Computed values

crystal & symmetry & system & functional & remark & result & experimental value \\
\hline
WMo$_3$S$_3$Te$_5$ & Pm, No. 6 & at 1 GPa & LDA & doubtful & mean electron effective mass 0.58 m_e & - \\
NbMoN2 & P-3m1 & -3% uniaxial strain along [0001], other dimensions held & PBEsol & - & mean distance to the nearest neighbour 2.149 Å; shortest distance from Nb to its first shell of neighbours 2.176 Å; longest distance from Nb to its first shell of neighbours 2.176 Å & - \\
altaite (lead telluride) & - & -1.5% [111] uniaxial strain & PBE & - & lowest optical phonon at the zone centre (negative if imaginary) 23.91 cm⁻¹ & - \\
intermetallic TaCo$_3$ & Pm$\bar{3}$m, No. 221 & at the lattice parameters of TaRu$_3$ & PW91 & - & elastic constant C12 64.38 GPa; elastic constant C44 78.64 GPa; largest spin moment on one atom 0.783 μB; Poisson's ratio (Hill average) 0.240; longitudinal speed of sound in a polycrystal 3.924 km/s; transverse speed of sound in a polycrystal 2.295 km/s & - \\
chromium sulfide bromide & Pmmn, No. 59 & FM state & LDA & - & largest spin moment on one atom 2.665 μB & CrSBr (orthorhombic FeOCl-type, Pmmn): ordered moment = 3.09 μB (for Cr, 1.8 K, neutron powder diffraction) \\
HfZr$_4$Ti$_3$Si$_8$ (hafnium zirconium titanium silicide) & Pm, No. 6 & (001) in-plane biaxial strain of +1.5% & PBE & - & lattice constant a 6.935 Å; lattice constant b 3.797 Å; lattice constant c 10.34 Å; density 5.560 g/cm³; mean distance to the nearest neighbour 2.574 Å; shortest distance from Ti to its first shell of neighbours 2.595 Å & - \\
VMo4Si10 & I4/mmm & -1.6% uniaxial strain along [001] & PBEsol & - & density of states within about 0.4 eV of the Fermi level 0.206 states/eV per atom; energy relative to the unstrained cell 5.181 meV/atom; uniaxial stress, positive in tension -7.861 GPa & - \\
ZrMoO$_5$ (zirconium molybdenum oxide) & Pm, No. 6 & (010) in-plane biaxial strain of -0.5% & revPBE & - & theoretical band gap 0.71 eV & - \\
WMoS2Se2 & P3m1 & -4.5% biaxial strain in the (0001) plane & GFN1-xTB (tight binding) & doubtful: it relaxed to a cell whose proportions differ from the given one's by over 8% & volume 16.7 Å³/atom & - \\
Ge$_2$N$_2$O & Cmc2$_1$, No. 36 & - & PBE0@PBE & - & theoretical band gap 5.07 eV & - \\
trirutile Ta$_2$VO$_6$ & - & (001)-layered antiferromagnetic order & PBEsol & - & volume 11.3 Å³/atom & Ta2VO6 (P42/mnm): volume = 11.05 Å³/atom (diffraction) \\
PdAuPb8 & C222 & on the lattice of PdAuSn8 & revTPSS & doubtful & density of states within about 0.2 eV of the Fermi level 0.482 states/eV per atom & - \\
InAl$_2$AsBi$_2$ & Cm, No. 8 & - & PET-OMAD-S (machine-learned potential) & - & shear modulus (Hill average) 20.35 GPa; Young's modulus (Hill average) 53.06 GPa; Poisson's ratio (Hill average) 0.304; longitudinal speed of sound in a polycrystal 3.456 km/s; transverse speed of sound in a polycrystal 1.835 km/s; elastic Debye temperature 195.8 K & - \\
Sr2AlTaO6 & P4/mmm & +3.6% shear strain between [001] and [100] & PBE & doubtful & mean electron effective mass 0.42 m_e & - \\
SnGeSe$_4$ & P2/m, No. 10 & (100) in-plane biaxial strain of +1.5% & PBE+D3(BJ) & - & mean in-plane stress, positive in tension 1.459 GPa & - \\
WMoS$_4$ (tungsten molybdenum sulfide) & - & 2D sheet, uniaxial strain ε$_{xx}$ = -1.5%, x ∥ shortest lattice vector & PBE & - & lattice constant a 3.138 Å; lattice constant b 5.537 Å; mean distance to the nearest neighbour 2.408 Å; height between the outermost atoms 3.146 Å; shortest distance from Mo to its first shell of neighbours 2.406 Å; longest distance from Mo to its first shell of neighbours 2.425 Å & - \\
YSi$_2$NbO$_8$ & I$\bar{4}$m2, No. 119 & - & r²SCAN & doubtful & mean electron effective mass 2.39 m_e & - \\
Pb2HfNbO6 & Fm-3m, #225 & - & PBEsol & - & density of states within about 0.4 eV of the Fermi level 0.379 states/eV per atom & - \\
intermetallic Ta$_3$W$_2$Pt$_5$ & P4/mmm, No. 123 & - & PBEsol & doubtful & density of states within about 0.2 eV of the Fermi level 0.708 states/eV per atom & - \\
Ba$_3$SnTi$_2$O$_9$ (barium tin titanium oxide) & P4/mmm, No. 123 & at 8 GPa & PBE & - & change in volume -4.572 % & - \\
CuZr & Cm & - & PBEsol & - & shortest distance from Cu to another atom 2.517 Å & - \\
HgZnSSe & R3m, No. 160 & (0001) in-plane biaxial strain of +1% & LDA & without LO-TO splitting & highest zone-center phonon frequency 277 cm-1 & - \\
aluminum antimonide & Cmcm, No. 63 & - & PET-OMat-S (machine-learned potential) & - & formation energy 0.03 eV/atom & AlSb (zincblende, F-43m): formation enthalpy = -50.4 kJ/mol (298.15 K) \\
BaCaCd4Sb4 & P2/m & +1.5% uniaxial strain along [010] & PBE & doubtful & density of states within about 0.2 eV of the Fermi level 0.034 states/eV per atom & - \\
zinc-blende GaAs & F-43m & - & HSE06 & - & theoretical smallest direct gap 1.135 eV & band gap = 1.42 eV (sphalerite, 298 K) \\
cubic niobium carbide & - & - & PBE & - & density of states within about 0.2 eV of the Fermi level 0.371 states/eV per atom; mean Fermi velocity 8.021 10⁵ m/s; shear modulus (Hill average) 207.3 GPa; Young's modulus (Hill average) 505.9 GPa; elastic constant C11 660.2 GPa; elastic constant C12 121.9 GPa & shear modulus = 167 GPa (average shear modulus), Young's modulus = 580 GPa, C11 = 620 GPa (rock salt, single crystal), C12 = 200 GPa (rock salt, single crystal) \\
SnSi$_5$Ge$_6$ & Cm, No. 8 & -2.4% [100] uniaxial strain & PBE & - & longest distance from Sn to its first shell of neighbours 2.625 Å; mean transverse strain 0.435 % & - \\
Si$_5$Ge$_3$ & P$\bar{4}$3m, No. 215 & - & SevenNet-0 (machine-learned potential) & - & Vickers hardness (empirical estimate) 5.426 GPa; longitudinal speed of sound in a polycrystal 6.044 km/s; transverse speed of sound in a polycrystal 3.224 km/s; elastic Debye temperature 385.5 K & - \\
SnGe$_3$Se$_4$ & Pm, No. 6 & - & PBE & - & hole mass (harmonic mean over directions) 0.414 m_e & - \\
WTe2 & Pmn21 & - & PBE+D3(BJ) & - & formation energy -0.08 eV/atom & formation enthalpy = -38 kJ/mol (single crystal, 298.15 K, fluorine combustion calorimetry) \\
Zn$_2$HfGeO$_6$ & R3, No. 146 & - & SevenNet-l3i5 (machine-learned potential) & - & bulk modulus 190 GPa & - \\
CaZrSn$_2$Si$_2$ (calcium zirconium tin silicide) & Imm2, No. 44 & - & PET-MAD-S 1.6 (machine-learned potential) & doubtful: it relaxed to a cell whose proportions differ from the given one's by over 8% & formation energy -0.17 eV/atom & - \\